Calculated properties

defect chalcopyrite CdGa2Se4 (I-4) by r2SCAN+rVV10 → theoretical minimum direct band gap 1.96 eV [measured: smallest direct gap 2.43 eV (direct, optical absorption)]
Hf2TiS6 (P-31m) by hybrid DFT (HSE06) → theoretical minimum direct band gap 2.03 eV
ZnC2PH6Cl (Cmc21) by hybrid DFT (HSE06) → theoretical minimum direct band gap 3.91 eV
Rb2WO4 (Cmcm) by hybrid DFT (HSE06) → theoretical minimum direct band gap 6.05 eV
B3 AgBr by hybrid DFT (HSE06) → theoretical minimum direct band gap 2.43 eV [measured: AgBr (phase not stated): smallest direct gap 4.44 eV (4.2 K, exciton peak plus binding energy, optical absorption)]
hexagonal BaTiS3 (P63/mmc) by hybrid DFT (HSE06) → theoretical minimum direct band gap 0.06 eV [measured: band gap 0.27 eV (lowest infrared absorption edge)]
YSn2TaO6 (Fm-3m) by hybrid DFT (HSE06) → theoretical minimum direct band gap 2.64 eV
BaCdAsH (P3m1) by hybrid DFT (HSE06) → theoretical minimum direct band gap 1.69 eV
AlTaO4 (C2/m) by hybrid DFT (HSE06) → theoretical minimum direct band gap 6.11 eV
CaZnBeN2 (Fmmm) by hybrid DFT (HSE06) → theoretical minimum direct band gap 3.27 eV
stannite-type Cu2ZnSnS4 by DFT (r2SCAN) → theoretical minimum direct band gap 0.34 eV
NaBaIrH6 (F-43m) by DFT (r2SCAN) → theoretical minimum direct band gap 3.61 eV